According to DFT-HSE06, Er2 K3 O6 Tm1 (C2/m) (remark: 4f levels left out) has a calculated energy band gap of 5.66 eV.
According to DFT-HSE06, O6 Pm1 Sb1 Ti1 (P$\bar{3}$1c) (remark: 4f levels left out) has a calculated energy band gap of 4.80 eV.
According to DFT-r2SCAN, In3 Mg4 Pd2 (C2/m) has a calculated energy band gap of 0.00 eV.
According to GW (G0W0 from r2SCAN), H6 Li2 O6 Sn1 (P2$_{1}$/c) has a calculated energy band gap of 7.42 eV.
According to DFT-HSE06, F6 Ge1 Ti1 (Fm$\bar{3}$m) has a calculated energy band gap of 4.06 eV.
According to DFT-HSE06, B3 Ba4 K1 N6 (Im$\bar{3}$m) has a calculated energy band gap of 3.08 eV.
At the DFT-HSE06 level, Li2Sr4Al2Ta2ON8 (P21/c) shows a calculated energy band gap of 3.76 eV.
At the DFT-HSE06 level, Bi1 P2 Se6 Tl1 (P2$_{1}$/c) shows a calculated energy band gap of 1.82 eV. In experiments on it, the band gap is 1.27 eV (powder, 295 K, diffuse reflectance).
According to DFT-HSE06, Cu7 Mn11 O24 (C2/m) has a calculated energy band gap of 0.38 eV.
According to DFT-HSE06, Al1 H5 (P2/m) has a calculated energy band gap of 3.29 eV.
According to DFT-HSE06, K1 Na4 O5 Sb1 (C2/m) has a calculated energy band gap of 2.95 eV.
At the DFT-r2SCAN level, Al1 Ga2 Ta1 (I4/mmm) shows a calculated energy band gap of 0.00 eV.
According to DFT-HSE06, MgIn2S4 (Fd-3m) has a calculated energy band gap of 2.75 eV.
According to DFT-r2SCAN, Cu1 O9 P3 (P2$_{1}$2$_{1}$2$_{1}$) has a calculated energy band gap of 1.15 eV.
According to DFT-HSE06, O6 Sn1 Ti2 (P$\bar{3}$1m) has a calculated energy band gap of 3.47 eV.
At the DFT-HSE06 level, O3 Ti2 (C2/m) shows a calculated energy band gap of 1.90 eV. In experiments on O3 Ti2 (phase not stated), the band gap is 0.2 eV (semiconducting phase below 390 K).